Computed values

1. simple cubic antimony, external pressure of 1 GPa: LAK (remark: doubtful) density of states within about 0.2 eV of the Fermi level 0.469 states/eV per atom
2. AlB3P4 in Amm2: r2SCAN (remark: doubtful: it includes the strain energy of another functional's geometry) formation energy 0.12 eV per atom
3. ordered GaP0.2As0.6Sb0.2 in R3m: r2SCAN volume 23.4 Å³ per atom
4. Fe3Au3O8 in R32: PBE density 8.286 g/cm³, mean distance to the nearest neighbour 1.919 Å, mean distance from the Fe site to its 4 nearest neighbours 1.901 Å
5. ScLuF6 in P2/m: PBEsol (remark: doubtful) electron effective mass 3.19 electron masses
6. lithium arsenate in Pmn21, under uniaxial strain of -1.2% in the [001] direction: SCAN calculated smallest direct gap 4.892 eV
7. Ba2TiO4 in I4/mmm: PBE shear modulus (Hill average) 54.72 GPa, Young's modulus (Hill average) 139.1 GPa, elastic constant C11 187.2 GPa, elastic constant C12 69.14 GPa, elastic constant C13 61.46 GPa
8. AuGaSe2 in P3m1: PET-OMat-S (machine-learned potential) volume 26.4 Å³ per atom
9. lanthanum arsenide in F-43m: PBE volume 39.5 Å³ per atom; vs experimental value: LaAs (Fm-3m): volume = 28.72 Å³/atom (diffraction)
10. TaNb2N3 in P-6m2, biaxial ε_∥ = +3%, (0001) plane: r2SCAN strain normal to the (0001) plane -0.941 %
11. chalcopyrite NaPN2 in I-42d, -1.6% biaxial strain in the (001) plane: GW (G₀W₀@PBEsol) calculated band gap 6.49 eV
12. LiLu4Co in F-43m: PBE volume 23.8 Å³ per atom
13. Hf3Ti2MoN6 in Pm, -1.6% biaxial strain in the (010) plane: r2SCAN calculated band gap 0.00 eV
14. TiO2 in P3221, +1.6% uniaxial strain along [1-100]: r2SCAN energy relative to the unstrained cell 0.695 meV/atom, uniaxial stress, positive in tension 0.814 GPa
15. Be3CdO4 in Pm, at the lattice parameters of Be3ZnO4: GW (G₀W₀@PBE) calculated band gap 4.48 eV
16. Ru3Co2NiAl6 in Cmmm: r2SCAN density 7.142 g/cm³, mean distance to the nearest neighbour 2.513 Å, lattice constant a 4.148 Å, lattice constant b 12.45 Å, lattice constant c 5.778 Å, mean distance from the Co site to its 14 nearest neighbours 2.686 Å
17. Ba2SrTi3O9 in Pmm2: SevenNet-0 (machine-learned potential) formation energy -3.15 eV per atom
18. SnSi15 in Amm2: mBJ calculated band gap 0.84 eV
19. ordered CoNiGe0.5Si1.5 in Pm, under biaxial strain of -1.5% in the (001) plane, other dimensions fixed: r2SCAN density of states within about 0.2 eV of the Fermi level 0.339 states/eV per atom
20. GaBPSb in P3m1, biaxial ε_∥ = -0.8%, (10-10) plane: LDA (remark: without LO-TO splitting) highest zone-center phonon 689 cm⁻¹
21. Mn2GeO2, sheet: AM05 density of states within about 0.2 eV of the Fermi level 0.525 states/eV per atom, spin polarisation near the Fermi level 13.02 %, largest spin moment on one atom 2.789 μB
22. ordered Zr0.5Hf0.5O2 in P21/m, at the lattice parameters of ZrTiO4: PBEsol calculated band gap 4.41 eV
23. ReMn2Cu3Al6 in C2/m, under uniaxial strain of +4.5% in the [001] direction: PET-OMat-S (machine-learned potential) volume 13.8 Å³ per atom
24. Mg2YCSb in P4/mmm: r2SCAN density 4.604 g/cm³, mean distance to the nearest neighbour 2.457 Å, lattice constant a 4.442 Å, lattice constant c 4.958 Å, mean distance from the Sb site to its 8 nearest neighbours 3.235 Å
25. 4H-zinc selenide in P63mc: PBEsol lattice constant a 3.984 Å, lattice constant c 13.05 Å, density 5.348 g/cm³, mean distance to the nearest neighbour 2.440 Å, shortest distance from Se to its first shell of neighbours 2.440 Å, longest distance from Se to its first shell of neighbours 2.447 Å; vs experimental value: ZnSe (cubic, F-43m): density = 5.264 g/cm³ (single crystal, 300 K)
26. CdN2 in I4/mmm: PET-MAD-S 1.6 (machine-learned potential) volume 48.5 Å³ per atom
27. BiSb3S6, sheet, +2% uniaxial strain in its plane, at right angles to a shortest lattice vector, other dimensions held: PBE0@PBE (remark: doubtful) electron affinity 3.28 eV
28. rock salt rubidium iodide, external pressure of 1 GPa: B3LYP calculated smallest direct gap 5.292 eV; vs experimental value: RbI (Fm-3m) at ambient pressure: band gap = 5.8 eV
29. TiMoS4 in P-6m2: PBE+D3(BJ) (remark: without LO-TO splitting) highest zone-center phonon 446 cm⁻¹
30. YPbPTe in P4/mmm: LDA calculated band gap 0.00 eV
31. ScVBr6 in P-31m, under uniaxial strain of +2% in the [1-100] direction: rVV10 magnetic moment 0.25 μB per atom
32. Ca2CuBiO4 in P4/mmm: PBE density of states within about 0.2 eV of the Fermi level 0.203 states/eV per atom